Computed values

| formula | space group | functional | volume [Å³ per atom] | expt. |
|---|---|---|---|---|
| indium orthotantalate | C2/m, monoclinic | HSE06 | 14 | InTaO4 (P2/c): volume = 11.98 Å³/atom (diffraction) |
| lithium hexafluorotantalate | R-3, rhombohedral | r2SCAN+rVV10 | 12 | - |
| YCoGa | Pnma | r2SCAN | 18 | - |
| KCdAs | P4/nmm, tetragonal | r2SCAN | 28 | - |
| Cu8Al7BO16 | R-3m, rhombohedral | B3LYP | 10 | - |
| Ac4Pt3Te | P63/mmc, hexagonal | r2SCAN+rVV10 | 32 | - |
| Cs8Cd7In8MoF48 | Cm, monoclinic | r2SCAN | 18 | - |
| Y2Hf2N3 | R-3m, rhombohedral | r2SCAN+rVV10 | 15 | - |
| Ho3AlN | Pm-3m, cubic | r2SCAN | 21 | - |
| MnNbSe5 | P21/m, monoclinic | r2SCAN+rVV10 | 22 | - |
| Mg3Ir4Sn | Pmmm, orthorhombic | r2SCAN | 15 | - |
| GdB2O4(OH) | P21 | r2SCAN | 10 | - |
| MgMn8Si10O30 | P1, triclinic | r2SCAN+U | 12 | - |
| Nb3VSe6 | P6322, hexagonal | r2SCAN+rVV10 | 20 | - |
| MgAu2F8 | P21/c, monoclinic | r2SCAN+rVV10 | 13 | volume = 14.02 Å³/atom (diffraction) |
| NiIrGe2 | Pmc21, orthorhombic | r2SCAN | 14 | - |